Computed values

Crystal	Symmetry	Case	Functional	Remark	Result	experiment
monoclinic Cd2Hg2S3Te	Pm	-	AK13	-	calculated largest E_g near the Fermi energy 0.740 eV; calculated energy separation between the highest filled and lowest empty states 0.740 eV	-
tetragonal Sc2Rh5GaB2	P4/mbm	neutral Ga antisite on the Rh site (14-fold site), 40-atom supercell, referenced to the pure elements	SevenNet-l3i5 (machine-learned potential)	-	ΔE_f 1.31 eV	-
MoReS4	-	neutral Mo antisite on the Re site (site 2 of 2) in a sheet, 36-atom supercell, referenced to the pure elements	r2SCAN	doubtful: a missing or small moment may come from starting with too little spin, or none	ΔE_f -1.27 eV	-
monoclinic Ga6P3As2Sb	Pm	neutral Ga vacancy (site 1 of 6), 24-atom supercell	r2SCAN+D3(BJ)	doubtful	cell spin magnetic moment 0.926 μ_B	-
orthorhombic diantimony tritelluride (Sb2Te3)	Fdd2	-	PBEsol	-	volume per atom 32.0 Å³/atom	Sb2Te3 (R-3m): volume 31.97 Å³/atom (302 K, diffraction)
monoclinic Pb4SSe3	P2_1/m	(100) slab, 8.6 Å slab	TASK	-	calculated energy gap 2.09 eV	-
monoclinic Ca2CoTeO6	P2_1/c	(010) slab, 11.2 Å slab	HSE06	-	largest single-site spin moment (m_max) 2.999 μ_B	-
NbVCu4	C2/m	-	PBEsol	doubtful: it relaxed to a cell whose proportions differ from the given one's by over 8%	N(E) within ~0.4 eV of E_F 0.726 states/eV per atom; energy of mixing ΔE_mix (reference states: NbCu2 and VCu2, both in space group Immm) 3.911 meV per atom	-